Computed values

| crystal | symmetry | system | theory | remark | result | experiment |
|---|---|---|---|---|---|---|
| Fe4CoAl5 | #123 | - | r²SCAN | - | bulk modulus 144 GPa | - |
| Nb4CoSi | #124 | (210) surface, treated as non-magnetic | r²SCAN | - | surface energy σ 2.83 J m-2 | - |
| monazite-type bismuth(III) phosphate | - | treated as non-magnetic | r²SCAN | - | atomic volume 12.4 Å^3/atom | BiPO4 (P21/m): volume = 13.44 Å³/atom (diffraction) |
| NiZr(BO3)2 | #148 | (01-12) surface, against: GaAs | band alignment (HSE06, as a correction to r2SCAN+U) | about 1.2 eV more on a face of like energy | limiting band-offset barrier for carriers from GaAs at the most stable face (HSE06) 0.34 eV | - |
| Sc6SbS4 | Cmcm | - | r²SCAN | - | bulk modulus 92 GPa | - |
| CsLa2CuSe4 | #63 | - | HSE06 | - | calculated band gap 1.80 eV | - |
| magnesium orthovanadate | #12 | - | HSE06 | - | calculated smallest direct gap 4.86 eV | Mg3V2O8 (Cmce): optical gap = 3.85 eV (fundamental absorption boundary, optical absorption) |
| Ti3Ta3N | #227 | - | r²SCAN | - | heat of formation -0.31 eV/atom | - |
| CaMgNi4 | F-43m | (210) surface | r²SCAN | - | surface energy σ 1.58 J m-2 | - |
| Na2AgSb | Cmcm | - | r2SCAN+rVV10 | - | atomic volume 25.7 Å^3/atom | volume = 26.50 Å³/atom (diffraction) |
| RbCO2F | #11 | - | HSE06 | - | calculated band gap 7.00 eV | - |
| TiWC2 | #166 | - | r²SCAN | - | heat of formation -0.50 eV/atom | - |
| Ag2BeSiS4 | I-4 | face: (0 0 1) | r²SCAN | - | contribution of {001} to the surface area of the equilibrium crystal shape (ECS) 0.5 % | - |
| Ti3MoC3 | Cmcm | dilute Cl solute | r²SCAN | - | enthalpy of solution of Cl substituting for C 0.41 eV; C-site substitutional solution enthalpy of Cl at solute saturation 2.93 eV; relaxation volume of Cl on the C site 10.9 Å3 | - |
| rubidium aluminate | #227 | - | HSE06+D3 | - | net magnetization 0.00 μB per atom | - |
| AlGeO3 | #162 | (10-10) surface, slab: large | the study of adsorption in HSE06 (starting from r2SCAN's structures) | - | ΔE_ads(OH) at the HSE06 level 1.58 eV | - |